Relaxed structures from a DFT study of interstitial Ta in MgAl2O4 (Fd-3m)

They can include metastable forms and reference structures, such as a clean host or a free molecule. Learned potentials proposed many of the starting structures, and made any amorphous part.

A periodic cell (Al52Mg26O104Ta, charge +3, atomic moments summing to 1.6 μB), relaxed in r2SCAN with forces of up to 0.15 eV/Å left:
183
Lattice="12.1271 4.0424 0 4.0424 0 12.1271 0 -12.1271 4.0424" pbc="T T T"
Mg 9.237 0.875 0.849
O 1.895 -2.118 1.901
O 9.991 -2.112 1.902
O 4.139 0.129 1.904
O 12.211 0.118 1.897
Al 2.013 -4.02 2.015
Al 8.095 -2.03 2.01
Al 6.035 -0.032 2.034
Al 12.123 2.007 2.013
O 3.928 -4.121 2.118
O 6.196 -1.883 2.109
O 7.963 0.063 2.123
O 10.057 2.136 2.13
Mg 7.896 2.235 2.401
Mg 7.063 -5.059 3.043
Mg 3.012 -1.023 3.04
Mg 11.124 -1.015 3.038
O 3.901 -5.891 3.908
O 12.035 -5.941 3.917
O 2.112 -4.115 3.922
O 10.219 -4.141 3.926
O 7.984 -1.878 3.898
O 6.171 -0.096 3.916
O 11.987 2.119 3.907
O 6.182 -8.189 4.011
Al 8.176 -8.043 3.985
Al 1.991 -5.989 4.031
Al 10.132 -6.037 4.029
Al 4.047 -4.024 4.042
Al 12.122 -4.039 4.019
Al 6.061 -2.012 4.042
O 5.966 -3.914 4.145
O 12.256 -2.152 4.139
O 4.16 -2.122 4.134
Al 8.094 -0.015 4.107
O 1.888 0.107 4.14
Al 10.127 2.007 4.111
O 4.142 -10.102 4.165
O 2.059 -7.971 4.153
O 10.026 -7.963 4.16
O 8.222 -6.161 4.16
O 10.007 0.095 4.173
O 8.221 1.888 4.212
Mg 4.222 -7.7 4.257
Mg 9.103 -2.999 5.033
Mg 5.053 1.021 5.048
Mg 0.977 -11.131 5.055
Mg 13.119 1.024 5.055
O 8.2 -7.947 5.935
O 1.904 -6.182 5.948
O 4.163 -3.924 5.945
O 12.242 -3.938 5.92
O 5.957 -2.118 5.94
O 5.935 -10.134 5.96
O 10.027 -6.156 5.957
Al 6.058 -4.012 6.043
Al 4.036 -2.011 6.05
O 8.199 0.1 5.984
O 10.004 1.906 5.99
Al 3.941 -10.166 6.106
Al 1.961 -8.075 6.098
Al 10.152 -8.048 6.074
Al 8.177 -5.95 6.077
Al 12.119 -2.011 6.066
Al 10.113 -0.007 6.087
Al 14.135 4.035 6.06
O 2.09 -9.99 6.178
O 3.92 -8.218 6.195
O 11.997 -8.224 6.166
Ta 6.065 -7.983 6.161
O 6.248 -5.964 6.185
O 7.984 -4.109 6.172
O 2.122 -1.912 6.161
O 10.22 -1.915 6.179
O 3.916 -0.107 6.153
O 12.021 -0.114 6.174
Mg 3.047 -5.058 7.051
Mg 11.126 -5.021 7.092
Mg 7.07 -1.022 7.08
O 3.891 -9.992 7.983
O 2.094 -8.191 7.983
O 10.209 -8.201 7.967
O 7.983 -5.92 7.984
O 6.172 -4.129 7.962
O 3.919 -1.917 7.958
O 12.016 -1.92 7.975
O 10.229 -0.116 7.989
Al 1.975 -10.121 8.109
Al 12.114 -8.089 8.095
Al 8.095 -4.007 8.101
Al 10.107 -2.018 8.097
Al 4.019 -0.013 8.06
Al 12.132 -0.012 8.082
Al 14.147 2.013 8.068
Al 3.948 -8.075 8.184
O 5.887 -7.965 8.175
O 4.154 -6.169 8.21
O 12.212 -6.177 8.194
Al 6.068 -5.961 8.181
O 9.993 -3.923 8.205
O 8.194 -2.118 8.211
O 5.929 0.083 8.17
O 14.038 0.1 8.185
O 12.234 1.904 8.206
Mg 9.075 -7.092 9.088
Mg 5.046 -3.008 9.085
Mg 13.1 -3.032 9.118
Mg 9.103 1.001 9.082
O 4.153 -7.985 10.022
O 12.218 -7.986 9.992
O 5.971 -6.192 10.013
O 14.01 -6.177 9.996
O 8.181 -3.928 10.007
O 9.986 -2.132 10.011
O 4.119 0.087 9.972
O 12.241 0.107 10.02
O 14.033 1.895 10.011
Al 8.081 -10.106 10.121
Al 6.071 -8.105 10.125
Al 4.045 -6.069 10.12
Al 12.1 -6.074 10.114
Al 10.091 -4.049 10.117
Al 8.083 -2.017 10.113
Al 6.026 -0.034 10.074
Al 14.177 -0.033 10.062
Al 12.152 1.998 10.086
O 6.169 -9.995 10.217
O 7.966 -8.198 10.231
O 10.188 -5.969 10.228
O 3.965 -4.171 10.19
O 11.997 -4.163 10.231
O 6.169 -1.908 10.221
O 14.273 -1.945 10.194
O 7.963 -0.08 10.226
O 10.234 2.139 10.238
Mg 3.002 -9.109 11.119
Mg 11.118 -9.094 11.133
Mg 7.087 -5.055 11.141
Mg 11.103 -1.022 11.117
Mg 15.166 3.022 11.102
O 14.328 -0.184 11.938
O 7.961 -9.995 12.047
O 6.174 -8.214 12.045
O 14.237 -8.209 12.008
O 3.953 -5.977 12.003
O 11.996 -5.971 12.027
O 10.198 -4.161 12.03
O 7.967 -1.892 12.024
O 6.162 -0.087 12.011
Al 6.03 -10.139 12.094
Al 8.064 -8.101 12.129
Al 10.097 -6.065 12.129
Al 4.076 -4.066 12.102
Al 12.11 -4.052 12.136
Al 14.166 -2.059 12.105
Al 6.052 -2.018 12.126
Al 8.051 -0.012 12.112
Al 10.103 1.964 12.072
O 12.019 2.143 12.136
O 4.118 -10.234 12.209
O 5.956 -3.925 12.235
O 14.026 -3.94 12.242
O 4.127 -2.14 12.24
O 12.239 -2.113 12.244
O 9.97 0.133 12.25
O 9.964 -8 12.268
O 8.178 -6.209 12.271
Mg 5.053 -7.074 13.138
Mg 13.143 -7.074 13.121
Mg 9.097 -3.016 13.132
O 5.873 -10.288 13.967
O 9.992 -6.191 14.049
O 12.228 -3.929 14.044
Al 4.001 -10.131 14.11
Al 10.127 -8.075 14.117
Al 8.069 -5.997 14.132
Al 14.139 -4.038 14.144
O 8.199 -7.983 14.217
O 6.158 -5.93 14.248
O 3.941 -8.204 14.255
O 12.02 -8.207 14.278
O 14.246 -5.955 14.258
Mg 6.926 -9.26 15.027

A periodic cell (Al52Mg26O104Ta, charge +1, atomic moments summing to 1.4 μB), relaxed in r2SCAN with forces of up to 0.10 eV/Å left:
183
Lattice="12.1271 4.0424 0 4.0424 0 12.1271 0 -12.1271 4.0424" pbc="T T T"
Mg 9.096 1.008 1.019
O 1.924 -2.161 1.891
O 9.993 -2.179 1.945
O 4.145 0.131 1.908
O 12.266 0.079 1.919
Al 2.042 -4.062 2.008
Al 8.089 -2.027 2.014
Al 6.07 0.013 2.017
Al 12.129 2.015 2.021
O 3.936 -4.179 2.099
O 6.182 -1.907 2.097
O 7.982 -0.112 2.124
O 10.225 2.116 2.13
Mg 7.093 -5.07 3.046
Mg 3.019 -0.992 3
Mg 11.103 -1.026 3.034
O 6.202 -8.198 3.927
O 3.935 -5.954 3.935
O 12.019 -5.952 3.941
O 2.144 -4.155 3.907
O 7.994 -1.916 3.891
O 6.185 -0.105 3.903
O 12.024 2.132 3.917
Al 8.107 -8.102 4.048
Al 2.019 -6.057 4.035
O 10.209 -4.166 3.954
Al 4.049 -4.041 4.016
Al 12.121 -4.038 4.05
Al 6.097 -2.035 3.973
Al 8.086 -0.01 4.042
Al 10.108 2.01 4.033
Al 6.063 -10.104 4.053
O 1.91 -7.953 4.144
O 8.21 -6.194 4.148
Al 10.118 -6.076 4.056
O 5.939 -3.958 4.106
O 4.168 -2.12 4.072
O 4.159 -10.203 4.156
O 10.013 -7.988 4.158
O 12.237 -2.12 4.152
O 10.004 0.104 4.16
O 8.198 1.909 4.152
Mg 5.073 -7.077 5.027
Mg 9.085 -3.018 5.04
Mg 13.13 0.987 5.004
Mg 5.115 1.086 4.985
Mg 1.01 -11.097 5.058
O 6.038 -2.142 5.801
O 1.911 -6.153 5.942
O 4.142 -3.88 5.924
Al 4.113 -1.933 5.923
O 9.995 1.896 5.943
O 5.952 -10.203 5.962
Al 2.033 -8.051 6.043
O 8.205 -7.981 5.954
O 10 -6.183 5.957
Al 8.091 -6.072 6.046
Al 6.062 -4.024 6.027
O 12.239 -3.921 5.95
O 2.12 -1.774 5.981
O 8.176 0.095 5.962
Al 4.047 -10.084 6.054
O 2.134 -9.952 6.141
Al 10.112 -8.094 6.058
O 6.168 -5.948 6.149
O 7.978 -4.161 6.148
Al 12.124 -2.022 6.064
O 3.932 0.011 6.055
Al 10.09 -0.012 6.075
Al 8.091 2.01 6.061
O 3.948 -8.167 6.159
O 12.023 -8.202 6.157
O 10.212 -1.913 6.167
O 12.048 -0.106 6.208
Mg 7.089 -9.093 7.07
Mg 3.054 -5.068 7.067
Mg 11.092 -5.026 7.056
Mg 6.97 -1.037 7.097
O 4.595 -1.625 7.691
Al 13.841 2.353 7.746
O 2.137 -8.155 7.949
Al 1.999 -10.04 8.022
O 3.933 -9.955 7.951
O 10.22 -8.206 7.966
Al 6.065 -6.072 8.037
O 7.974 -5.958 7.952
O 6.174 -4.165 7.951
Al 8.081 -4.047 8.034
O 11.968 -1.958 7.98
O 10.21 -0.125 7.98
Al 4.12 0.141 7.996
O 1.898 -11.94 8.103
Al 4.054 -8.073 8.067
Al 12.118 -8.068 8.054
Al 10.073 -2.029 8.078
Al 12.123 -0.071 8.12
O 5.983 -7.953 8.208
O 4.163 -6.19 8.214
O 12.204 -6.147 8.168
O 9.95 -3.95 8.215
O 8.172 -2.136 8.194
O 6.047 0.263 8.205
O 12.19 1.897 8.192
O 14.013 -0.184 8.4
Ta 3.595 -2.747 8.802
Mg 9.103 -7.071 9.059
Mg 13.119 -3.048 9.086
Mg 9.104 1.012 9.098
Mg 5.827 -3.774 9.827
O 14.02 -6.083 9.917
O 4.15 0.137 9.943
Al 2.067 -11.979 9.956
O 4.197 -7.978 10.002
O 12.245 -7.952 9.967
O 5.963 -6.049 10.003
O 8.038 -3.947 10.003
O 9.945 -2.17 10.01
O 12.121 0.053 10.035
Al 6.103 -8.07 10.105
Al 4.003 -6.135 10.14
Al 12.108 -6.04 10.076
Al 10.08 -4.059 10.114
Al 8.077 -1.981 10.109
Al 6.065 0.035 10.089
O 6.203 -9.955 10.213
O 8.004 -8.163 10.22
O 10.186 -5.955 10.221
O 11.983 -4.148 10.214
O 6.173 -1.896 10.231
O 7.977 -0.093 10.227
Al 12.137 1.97 10.169
O 10.235 2.119 10.226
O 3.885 -4.26 10.312
O 14.227 -2.039 10.319
Al 13.943 -0.19 10.278
O 14.022 1.688 10.275
Mg 3.024 -9.078 11.096
Mg 11.068 -9.075 11.064
Mg 15.184 3.028 11.126
Mg 11.042 -1.075 11.172
Mg 7.206 -5.212 11.273
O 14.249 -8.009 11.874
O 8.02 -9.963 12.016
O 6.222 -8.144 12.015
O 12.015 -5.952 11.998
O 10.184 -4.169 12.016
O 7.972 -1.898 12.027
O 6.16 -0.094 12.015
Al 6.11 -10.036 12.146
Al 8.142 -8.107 12.148
O 3.94 -6.013 12.06
Al 12.114 -4.055 12.133
O 5.954 -3.953 12.118
Al 6.057 -1.986 12.137
O 14.224 -0.233 12.125
Al 8.08 0.018 12.136
O 12 2.118 12.053
O 4.182 -10.136 12.225
Al 10.149 -6.085 12.153
Al 3.995 -4.092 12.193
O 12.229 -2.166 12.249
Al 14.159 -2.119 12.203
O 9.984 0.116 12.249
O 10.045 -7.992 12.255
O 8.285 -6.242 12.313
O 14.027 -3.991 12.272
O 4.15 -2.167 12.258
Mg 13.134 -7.03 13.148
Mg 9.09 -3.028 13.143
Mg 5.064 -7.11 13.175
O 12.225 -3.955 14.041
O 5.95 -10.166 14.065
O 8.232 -8.002 14.065
O 10.046 -6.206 14.062
Al 4.05 -10.083 14.158
Al 10.146 -8.112 14.158
Al 8.127 -6.099 14.189
O 6.198 -5.961 14.239
Al 14.133 -4.073 14.181
O 3.92 -8.192 14.28
O 12.082 -8.245 14.252
O 14.266 -5.964 14.277
Mg 7.083 -9.083 15.183

A periodic cell (Al52Mg26O104Ta, charge +5), relaxed in r2SCAN:
183
Lattice="12.1271 4.0424 0 4.0424 0 12.1271 0 -12.1271 4.0424" pbc="T T T"
Mg 9.089 1.043 1.018
O 10.031 -2.174 1.891
O 1.918 -2.108 1.907
O 4.141 0.111 1.913
O 12.243 0.123 1.907
Al 2.021 -4.038 2.021
Al 6.088 -0.009 2.027
Al 12.148 2.01 1.996
O 3.922 -4.154 2.148
Al 8.102 -2.01 2.053
O 6.201 -1.92 2.145
O 8.006 -0.114 2.139
O 10.253 2.167 2.119
Mg 3.042 -1.02 3.044
Mg 11.108 -0.994 2.996
Mg 7.053 -5.04 3.052
O 6.15 -8.197 3.936
O 3.913 -5.968 3.944
O 2.107 -4.164 3.937
O 10.251 -4.165 3.934
Al 12.124 -4.033 3.937
O 8.003 -1.917 3.949
O 6.191 -0.112 3.932
O 12.043 2.146 3.899
Al 8.051 -8.085 4.041
Al 10.025 -6.084 4.013
Al 2.036 -6.047 4.008
Al 8.098 -0.002 4.046
Al 10.106 2.026 4.03
O 9.975 -7.978 4.141
O 8.163 -6.171 4.145
O 12.043 -5.956 4.087
Al 4.033 -4.04 4.054
O 12.207 -2.165 4.141
Al 6.069 -2.025 4.054
O 8.214 1.915 4.149
O 4.138 -10.225 4.165
O 1.871 -7.988 4.158
O 5.938 -3.932 4.163
O 4.144 -2.127 4.162
O 10.027 0.121 4.152
O 1.882 0.154 4.157
Mg 1.235 -11.262 4.899
Mg 5.067 -7.06 5.049
Mg 5.082 1.012 5.037
Mg 13.163 1.04 5.043
Mg 9.111 -3.053 5.072
O 1.853 -6.192 5.949
O 9.939 -6.193 5.926
Al 12.116 -1.866 5.939
O 10.02 1.937 5.939
O 5.95 -10.217 5.965
Al 4.083 -10.131 6.042
Al 2.099 -8.053 5.985
Al 10.026 -8.108 6.045
O 8.162 -7.981 5.956
O 4.123 -3.936 5.96
O 5.938 -2.135 5.958
O 8.218 0.125 5.962
Al 10.102 0.061 6.043
Al 8.067 -6.06 6.067
Al 6.032 -4.046 6.06
O 12.193 -3.995 6.103
Al 4.04 -2.02 6.058
Al 2.048 -0.008 6.081
O 2.018 -9.964 6.181
O 3.906 -8.189 6.2
O 12.047 -8.014 6.179
O 6.163 -5.959 6.189
Mg 11.768 -5.966 6.186
O 7.963 -4.15 6.186
O 2.12 -1.873 6.17
O 10.243 -1.885 6.192
O 3.927 -0.063 6.17
O 12.035 -0.072 6.194
Mg 7.068 -1.012 7.036
Mg 7.078 -9.108 7.084
Mg 3.007 -5.058 7.09
O 3.902 -9.96 7.964
O 1.938 -8.157 8.012
O 10.245 -8.177 7.967
O 7.963 -5.943 7.987
O 6.137 -4.162 7.979
O 12.025 -1.999 7.97
O 3.921 -1.893 7.964
O 10.251 -0.071 7.975
Al 2.079 -10.153 8.078
Al 12.118 -8.159 8.093
Al 4.132 -8.072 8.073
Al 6.057 -6.062 8.084
O 12.207 -5.977 8.143
Al 7.998 -4.064 8.056
Ta 11.982 -3.898 8.072
Al 9.969 -1.86 8.074
Al 4.084 -0.033 8.109
Al 12.15 0.11 8.103
Al 14.151 2.052 8.091
O 5.953 -7.992 8.227
O 4.135 -6.199 8.198
O 10.092 -3.953 8.17
O 8.188 -2.167 8.163
O 5.997 0.084 8.201
O 14.022 0.132 8.183
O 12.241 1.966 8.191
Mg 9.114 -7.048 9.08
Mg 5.037 -3.011 9.078
Mg 9.106 1.052 9.102
O 10.005 -2.163 9.949
O 3.976 -7.993 9.985
O 12.239 -7.927 9.966
O 5.92 -6.203 10.004
O 14.012 -6.041 9.975
O 12.079 -4.105 10.045
O 8.185 -3.958 9.954
Mg 14.048 -3.673 9.973
O 4.194 0.076 10.045
O 12.224 0.125 9.977
O 14.029 1.928 9.986
Al 8.095 -10.084 10.097
Al 6.099 -8.089 10.127
Al 4.065 -5.977 10.119
Al 8.07 -2.03 10.103
Al 6.121 -0.044 10.075
Al 14.139 0.027 10.103
Al 12.123 2.05 10.119
O 6.166 -9.982 10.22
O 7.991 -8.173 10.211
Al 12.105 -6.122 10.184
O 10.247 -5.895 10.219
O 3.938 -4.112 10.219
Al 9.976 -4.031 10.22
O 6.207 -1.952 10.188
O 14.276 -1.843 10.242
O 8.04 -0.148 10.178
O 10.215 2.149 10.219
Mg 11.109 -9.072 11.118
Mg 7.043 -5.064 11.112
Mg 11.14 -1.022 11.106
Mg 15.147 3.016 11.125
Mg 3.18 -9.302 11.258
O 6.294 -0.207 11.942
O 7.997 -9.977 12.008
O 6.165 -8.203 12.011
O 14.268 -8.137 12.008
O 3.94 -5.929 12.023
O 12.042 -5.899 12.011
O 10.262 -4.118 12.022
O 8.032 -1.966 11.991
O 14.263 -0.065 12.033
O 12.01 2.142 12.02
Al 8.097 -8.065 12.119
Al 4.049 -4.011 12.129
O 14.043 -3.95 12.078
Al 6.106 -2.067 12.106
Al 8.156 -0.043 12.1
Al 10.115 2.023 12.124
Al 6.124 -10.128 12.152
O 10.013 -7.94 12.228
O 8.204 -6.143 12.224
Al 10.095 -6.063 12.163
Al 12.125 -4.022 12.243
O 5.959 -3.935 12.241
O 12.255 -2.151 12.248
O 4.181 -2.098 12.245
Al 14.166 -1.934 12.156
O 10.021 0.103 12.243
O 4.251 -10.296 12.326
Mg 5.065 -7.062 13.118
Mg 13.133 -7.076 13.17
Mg 9.098 -3.032 13.189
O 8.198 -7.952 14.02
O 9.997 -6.148 14.036
O 5.998 -10.251 14.092
Al 8.082 -6.052 14.148
O 12.289 -3.957 14.063
Al 4.097 -10.17 14.185
O 3.959 -8.243 14.23
Al 10.102 -8.074 14.155
Al 14.177 -4.057 14.157
O 12.003 -8.175 14.266
O 6.164 -5.958 14.261
O 14.307 -5.965 14.264
Mg 7.112 -9.078 15.145

A periodic cell (Al52Mg26O104Ta, charge -2, atomic moments summing to 0.7 μB), relaxed in r2SCAN with forces of up to 0.12 eV/Å left:
183
Lattice="12.1271 4.0424 0 4.0424 0 12.1271 0 -12.1271 4.0424" pbc="T T T"
Mg 9.082 1.109 1.102
O 9.96 -2.114 1.903
O 4.2 0.116 1.89
O 2.02 -2.063 2.026
Al 6.086 0.001 2.009
O 12.362 0.183 2.043
Al 2.105 -3.962 2.129
Al 8.064 -2.042 2.064
O 7.972 -0.099 2.139
Al 12.201 2.105 2.099
O 3.979 -4.131 2.216
O 6.146 -1.892 2.201
O 10.244 2.215 2.215
Mg 11.118 -0.986 2.985
Mg 7.026 -5.08 3.097
Mg 3.112 -0.935 3.098
O 12.038 -5.95 3.933
O 6.175 -0.075 3.945
O 6.195 -8.165 3.961
Al 8.106 -8.076 4.037
Al 10.125 -6.075 4.036
O 3.938 -5.947 3.969
O 10.235 -4.157 3.959
O 2.168 -4.133 4.012
Al 12.14 -4.04 4.036
O 7.966 -1.881 3.961
Al 8.071 0.031 4.027
O 12.037 2.194 3.995
O 4.206 -10.207 4.127
O 1.92 -7.971 4.135
Al 2.025 -6.044 4.065
Al 4.06 -4.035 4.118
O 12.231 -2.127 4.142
Al 6.064 -1.99 4.082
O 9.978 0.13 4.112
Al 10.122 2.062 4.067
O 10.025 -7.977 4.17
O 8.214 -6.174 4.154
O 5.958 -3.91 4.206
O 4.173 -2.107 4.206
O 1.913 0.168 4.157
O 8.207 1.938 4.155
Mg 1.024 -11.145 5.028
Mg 9.08 -3.038 5.026
Mg 5.07 -7.052 5.078
Mg 13.161 1.035 5.105
Mg 5.088 1.056 5.079
O 5.998 -10.221 5.931
O 1.915 -6.181 5.943
O 9.985 -6.171 5.937
O 12.256 -3.955 5.949
O 8.175 0.128 5.923
O 9.984 1.931 5.949
Al 4.079 -10.125 6.02
Al 2.069 -8.105 6.008
O 8.217 -7.97 5.95
Al 8.092 -6.05 6.048
O 4.156 -3.915 6.013
O 5.966 -2.103 5.993
Al 12.124 -2.024 6.043
Al 10.049 -0.035 5.985
O 2.171 -10.043 6.116
O 3.985 -8.253 6.101
Al 10.119 -8.058 6.089
O 6.226 -5.928 6.141
Al 6.068 -4.022 6.092
Al 4.044 -1.989 6.089
O 10.193 -1.94 6.139
O 2.144 -1.8 6.129
O 11.915 -0.099 6.077
O 7.995 -4.136 6.177
O 3.959 -0.06 6.175
O 12.027 -8.095 6.255
Mg 7.112 -9.108 7.042
Mg 11.06 -5.057 7.012
Mg 7.094 -0.971 7.086
Mg 3.007 -5.056 7.193
O 2.223 -8.277 7.839
O 13.795 0.267 7.829
O 3.986 -10.036 7.926
O 11.97 -2.025 7.916
O 10.134 -0.1 7.855
Al 11.968 0.285 7.909
Al 2.081 -10.119 8.038
Al 4.131 -8.124 8.021
O 10.225 -8.129 8.022
O 4.285 -6.285 7.999
O 7.991 -5.932 7.959
O 6.194 -4.137 7.971
O 3.919 -1.872 7.971
Al 14.115 2.078 8.045
Al 12.128 -8.017 8.114
Al 6.096 -6.073 8.064
Al 8.091 -4.031 8.086
Al 10.103 -2.022 8.075
Al 4.037 0.059 8.084
O 12.176 2.128 8.123
O 6.07 -7.993 8.168
O 12.249 -6.024 8.22
O 10 -3.954 8.212
O 8.202 -2.127 8.185
O 5.956 0.147 8.191
Mg 12.848 -3.694 8.821
Mg 9.05 -7.052 9.101
Mg 5.153 -2.916 9.062
Mg 9.16 1.04 9.09
Ta 13.516 -1.372 9.472
O 11.888 0.259 9.736
O 4.294 -8.052 9.907
O 12.231 -7.91 9.987
Al 3.911 -6.105 9.986
O 5.935 -6.145 9.962
O 14.029 -6.123 9.987
O 8.167 -3.919 10.001
O 9.993 -2.132 9.995
O 4.176 0.141 9.995
O 14.025 2.049 9.955
Al 2.049 -12.052 10.111
Al 8.089 -10.087 10.121
Al 6.099 -8.06 10.087
Al 8.121 -1.979 10.108
Al 6.107 0.047 10.105
Al 12.103 2.066 10.061
O 6.217 -9.985 10.23
O 7.987 -8.175 10.246
Al 12.081 -6.071 10.179
Al 10.04 -4.053 10.163
O 14.218 -3.075 10.203
O 6.26 -1.825 10.22
O 8.037 -0.065 10.191
O 10.184 2.218 10.223
O 10.148 -5.994 10.26
O 11.87 -4.235 10.325
O 4.271 -3.655 10.521
Al 14.61 0.367 10.544
Mg 2.944 -8.883 11.034
Mg 11.027 -8.961 11.06
Mg 7.008 -5.015 11.126
Mg 11.255 -1.02 11.091
Mg 15.242 3.032 11.176
O 7.98 -9.976 12.037
O 6.166 -8.163 12.024
O 14.27 -8.13 11.999
O 3.89 -5.901 11.984
Al 14.015 -2.11 11.981
O 8.035 -1.869 12.024
O 6.276 -0.028 12.005
O 12.029 2.143 11.993
Al 6.047 -10.065 12.121
O 11.951 -5.999 12.08
O 10.121 -4.201 12.079
Al 8.163 0.027 12.094
Al 10.139 2.034 12.113
O 4.132 -10.148 12.214
Al 8.051 -8.064 12.165
Al 10.034 -6.066 12.162
Al 12.047 -4.095 12.236
Al 6.152 -1.933 12.184
O 10.057 0.114 12.217
O 9.94 -7.946 12.27
O 8.131 -6.152 12.269
Al 4.217 -3.964 12.296
O 14.596 0.472 12.312
O 13.94 -4.029 12.393
O 6.083 -3.858 12.382
O 12.039 -2.26 12.378
O 4.348 -1.862 12.411
Mg 5.027 -7.023 13.13
Mg 13.154 -7.061 13.161
Mg 9.099 -3 13.182
O 5.956 -10.181 14.027
Al 4.039 -10.074 14.129
O 8.167 -7.946 14.07
O 9.956 -6.164 14.076
Al 10.087 -8.05 14.181
Al 8.06 -6.042 14.184
O 12.201 -3.965 14.174
Al 14.12 -4.035 14.196
O 3.93 -8.169 14.268
O 12.005 -8.149 14.274
O 14.271 -5.966 14.296
O 6.168 -5.915 14.295
Mg 7.087 -9.103 15.166

A periodic cell (Al52Mg26O104Ta, atomic moments summing to 0.7 μB), relaxed in r2SCAN with forces of up to 0.20 eV/Å left:
183
Lattice="12.1271 4.0424 0 4.0424 0 12.1271 0 -12.1271 4.0424" pbc="T T T"
Mg 9.094 1.012 0.994
O 1.923 -2.166 1.891
O 9.99 -2.177 1.936
O 4.139 0.13 1.919
O 12.258 0.072 1.91
Al 2.031 -4.067 2.003
Al 8.087 -2.023 2.005
Al 6.065 0.018 2.02
Al 12.124 2.009 2.013
O 3.93 -4.185 2.081
O 6.179 -1.902 2.086
O 7.977 -0.106 2.115
O 10.22 2.105 2.125
Mg 7.108 -5.089 3.027
Mg 3.014 -1 3.011
Mg 11.099 -1.026 3.031
O 6.187 -8.19 3.926
O 3.934 -5.967 3.912
O 2.139 -4.155 3.897
O 7.994 -1.914 3.875
O 6.178 -0.108 3.902
O 12.015 2.121 3.913
Al 8.111 -8.114 4.034
Al 10.128 -6.087 4.043
Al 2.023 -6.047 4.047
O 12.023 -5.921 3.953
O 10.203 -4.159 3.952
Al 4.06 -4.049 3.987
Al 6.091 -2.044 3.962
Al 8.075 -0.013 4.041
Al 10.099 2.003 4.028
Al 6.049 -10.097 4.058
O 10.028 -8.008 4.127
O 8.22 -6.208 4.139
O 5.958 -3.967 4.06
Al 12.116 -4.024 4.061
O 4.168 -2.127 4.073
O 1.892 0.179 4.068
O 8.19 1.904 4.15
O 4.151 -10.201 4.166
O 1.909 -7.939 4.159
O 12.236 -2.111 4.159
O 9.991 0.097 4.156
Mg 5.057 -7.073 5.031
Mg 9.069 -3.018 5.034
Mg 13.122 0.978 5.012
Mg 5.091 1.055 5.008
Mg 1 -11.097 5.053
O 4.175 -3.936 5.838
O 6.058 -2.178 5.773
O 8.212 -7.993 5.94
O 10.007 -6.198 5.944
O 9.983 1.893 5.939
O 5.94 -10.201 5.968
Al 10.119 -8.111 6.032
O 1.924 -6.127 5.962
Al 8.098 -6.087 6.039
Al 6.067 -4.046 5.999
O 12.236 -3.908 5.959
Al 4.104 -1.992 5.96
O 2.091 -1.787 5.992
O 8.151 0.083 5.963
Al 4.037 -10.087 6.064
O 2.125 -9.951 6.146
Al 2.03 -8.034 6.058
O 6.182 -5.966 6.136
O 7.985 -4.182 6.136
Al 12.125 -2.013 6.073
O 3.923 -0.031 6.09
Al 10.069 -0.016 6.072
Al 8.079 1.998 6.06
O 3.941 -8.174 6.163
O 12.023 -8.209 6.157
O 10.195 -1.917 6.16
O 12.02 -0.111 6.205
Mg 11.088 -5.029 7.047
Mg 7.088 -9.096 7.065
Mg 3.077 -4.965 7.115
Mg 6.903 -1.067 7.119
O 4.72 -1.664 7.693
Al 13.855 2.322 7.792
O 7.977 -5.977 7.944
O 6.186 -4.186 7.941
Al 1.993 -10.049 8.028
O 3.927 -9.965 7.961
O 2.131 -8.16 7.957
O 10.215 -8.216 7.952
Al 6.06 -6.081 8.026
Al 8.075 -4.062 8.025
O 11.933 -1.969 7.976
O 10.181 -0.133 7.973
Al 4.048 -8.078 8.071
Al 12.113 -8.075 8.052
Al 10.052 -2.037 8.069
Al 12.092 -0.074 8.127
Al 4.101 0.073 8.072
O 5.981 -7.962 8.203
O 4.158 -6.206 8.204
O 12.2 -6.149 8.161
O 9.94 -3.961 8.208
O 8.158 -2.147 8.193
O 6.054 0.27 8.239
O 12.17 1.889 8.198
O 13.929 -0.204 8.408
Ta 3.654 -2.747 8.801
Mg 9.105 -7.084 9.055
Mg 13.114 -3.031 9.075
Mg 9.088 1.01 9.095
Mg 5.845 -3.775 9.819
O 14.014 -6.095 9.919
Al 2.058 -12.006 9.974
O 4.19 -7.981 10.004
O 12.224 -7.948 9.952
O 5.959 -6.061 9.993
O 8.031 -3.958 10.001
O 9.93 -2.181 10.007
O 12.06 0.034 10.044
O 4.191 0.229 10.018
Al 6.095 -8.079 10.097
Al 3.995 -6.128 10.125
Al 12.105 -6.045 10.07
Al 10.074 -4.064 10.107
Al 8.069 -1.982 10.112
Al 6.07 0.059 10.11
O 6.191 -9.965 10.212
O 7.997 -8.171 10.213
O 10.181 -5.958 10.214
O 11.982 -4.147 10.205
O 6.181 -1.895 10.242
O 7.98 -0.091 10.241
Al 12.107 1.955 10.17
O 10.21 2.122 10.228
O 3.897 -4.255 10.299
O 14.222 -2.035 10.313
Al 13.906 -0.179 10.256
O 13.936 1.664 10.294
Mg 15.204 2.979 11.009
Mg 3.026 -9.098 11.098
Mg 11.079 -9.087 11.061
Mg 11.011 -1.089 11.184
Mg 7.191 -5.219 11.267
O 14.207 -8.009 11.872
O 8.014 -9.964 12.007
O 6.218 -8.144 12.003
O 3.94 -6.013 12.049
O 12.013 -5.953 11.995
O 10.182 -4.17 12.009
O 7.972 -1.9 12.034
O 6.171 -0.089 12.03
Al 6.097 -10.04 12.149
Al 8.139 -8.114 12.139
Al 10.146 -6.09 12.143
Al 12.115 -4.058 12.124
O 5.95 -3.956 12.117
Al 6.049 -1.984 12.137
O 14.219 -0.24 12.113
Al 8.076 0.015 12.148
O 11.968 2.119 12.063
O 4.179 -10.154 12.231
O 10.043 -7.996 12.244
Al 3.986 -4.086 12.176
O 12.224 -2.17 12.243
Al 14.162 -2.117 12.19
O 8.281 -6.247 12.302
O 14.028 -3.991 12.264
O 4.145 -2.166 12.263
O 9.971 0.119 12.258
Mg 9.09 -3.033 13.139
Mg 5.061 -7.109 13.165
Mg 13.128 -7.034 13.154
O 10.043 -6.208 14.047
O 12.224 -3.955 14.03
O 5.974 -10.121 14.066
O 8.229 -8 14.055
Al 4.066 -10.056 14.164
Al 10.138 -8.112 14.154
Al 8.12 -6.105 14.176
O 6.192 -5.965 14.232
Al 14.128 -4.07 14.179
O 3.917 -8.176 14.284
O 12.061 -8.245 14.25
O 14.266 -5.954 14.273
Mg 7.092 -9.06 15.199
